First-principles data

We ran PET-OMat-S (machine-learned potential) on zincblende zinc sulfide (space group #216) ((001) in-plane biaxial strain of -2.4%) (remark: without LO-TO splitting) and found that its highest Γ-point phonon frequency is 274 1/cm. When unstrained ZnS (F-43m) is measured, the highest zone-centre phonon is 277.5 cm⁻¹ (16 K, Raman scattering).
We ran LDA on Ga3AlAs4 (space group P3m1) (+3.6% uniaxial strain along [0001]) and found that its volume is 23 Å3/atom.
When orthorhombic Si4TiZr (space group #22) (applied [010]–[100] shear of +2.25%) is calculated with PET-OMat-S (machine-learned potential), the ΔE vs. the undeformed cell is 2.195 meV atom⁻¹ and the shearing stress is 1.960 GPa.
We ran PBE+U on YV2F11 (space group I4/mcm) and found that its enthalpy of formation is -3.4 eV per atom.
When hexagonal Si2TaTi (space group #187) (+2.4% axial strain in the [001] direction) is calculated with r2SCAN, the calculated band-gap energy is 0.0 eV.
We ran r2SCAN on ScAl3O6 (space group R-3) and found that its compression modulus is 197 GPa.
We ran PBEsol on monoclinic GeSi3Sn2 (space group #8) and found that its shortest Sn nearest-neighbour distance is 2.530 Å and its longest center-to-vertex distance in the Sn coordination polyhedron is 2.749 Å.
When hexagonal AsO7SbSi (space group #173) is calculated with rev-vdW-DF2, the calculated band-gap energy is 2.1 eV.
We ran WC on a 2D sheet of gold(I) chloride (both in-plane lattice constants changed by +1%) and found that its hole effective mass (harmonic mean over directions) is 0.542 m_0.
We ran r2SCAN on tetragonal Ag2CuGa (space group #123) (at p = 16 GPa) and found that its density of states N(E) averaged over approximately EF ± 0.2 eV is 0.265 states/eV per atom.
When rhombohedral perovskite potassium niobate ((0001) in-plane biaxial strain of -1%) is calculated with PBEsol, the me* is 0.52 m_0.
We ran PBE on monoclinic BC5Hf3Ta3 (space group #8) ((001) in-plane biaxial strain of +1.6%) and found that its density of states N(E) averaged over approximately EF ± 0.4 eV is 0.267 states/eV per atom.